Computed values

At the GGA-PBEsol level, LaFeO3 (Imma) shows a net spin moment of 0.58 μB per atom. In experiments on LaFeO3 (orthorhombic perovskite, Pnma), the saturation moment per atom is 0.0088 μB (single crystal, in a saturating field, weak ferromagnetic moment of canted antiferromagnet, bulk).

At the r²SCAN level, NbWAsP (Imm2) shows a theoretical VBM–CBM gap of 0.00 eV.

According to GGA-PBEsol, HfZrZnIn (I4/mmm) (at 10 GPa) has a D(E) averaged from about 0.2 eV below to about 0.2 eV above E_F of 0.743 states/eV per atom.

According to r²SCAN, Mo2CuB2 (Immm) has a mean atomic volume of 10.5 Å³ per atom.

According to GGA-PBEsol, TiCu2Sn (I4/mmm) (on the lattice of TiPd2Sn) has a D(E) averaged from about 0.2 eV below to about 0.2 eV above E_F of 0.835 states/eV per atom, a mean magnitude of the group velocity on the Fermi surface of 3.155 10⁵ m/s, an orientationally averaged unscreened plasma frequency of 4.166 eV, an in-plane Drude plasma frequency of 4.191 eV, a Drude plasma frequency for light polarized along c of 4.114 eV and a direction-averaged resistivity scaling figure of merit (ρ_0λ) of 11.45 10⁻¹⁶ Ω m².

According to HSE, CdZn5Se6 (P3m1) has a theoretical VBM–CBM gap of 1.98 eV. Experiment gives CdZn5Se6 (alloy, F-43m) a band gap of 2.43 eV (295 K, free-exciton photoluminescence).

At the GGA-PBEsol level, Cs2SeF2Cl4 (I4/mmm) shows a mean atomic volume of 28.2 Å³ per atom.

According to WC, BaCa2As2 (P-3m1) has a mean atomic volume of 32.1 Å³ per atom.

According to AM05, LiZn2GaCd (I-4m2) has a D(E) averaged from about 0.2 eV below to about 0.2 eV above E_F of 0.426 states/eV per atom.

According to GGA-PBEsol, rock-salt TiC (Fm-3m) (-1.5% uniaxial strain along [001]) has a mean atomic volume of 9.8 Å³ per atom. Experiment gives unstrained TiC (Fm-3m) a volume of 10.13 Å³/atom (diffraction).

At the PET-OMat-S+D3(BJ) (machine-learned potential) level, Cs2Li4Br5Cl (I-42m) (at 1.5 GPa) (remark: without LO-TO splitting) shows an ω_max(Γ) of 427 1/cm.

According to DFT-LDA, 4H hexagonal Ag (+1% biaxial strain in the (0001) plane) has a mean atomic volume of 16.2 Å³ per atom. Measurements on unstrained Ag (P63/mmc) find a volume of 18.04 Å³/atom (diffraction).

At the GGA-PBEsol level, ZrAuAg2 (I4/mmm) shows a bulk modulus B of 143 GPa.

According to DFT-LDA, Ca3BAsO3 (P63/mmc) has a mean atomic volume of 16.2 Å³ per atom.

At the vdW-DF2 level, AlS (R-3m) shows a frequency of the lowest Γ-point optical mode (negative values denote imaginary frequencies) of 95.12 1/cm.

According to HSE, Ti6PtAu (Pm-3) (remark: doubtful: it includes the strain energy of another functional's geometry) has an E_f of -0.52 eV/atom.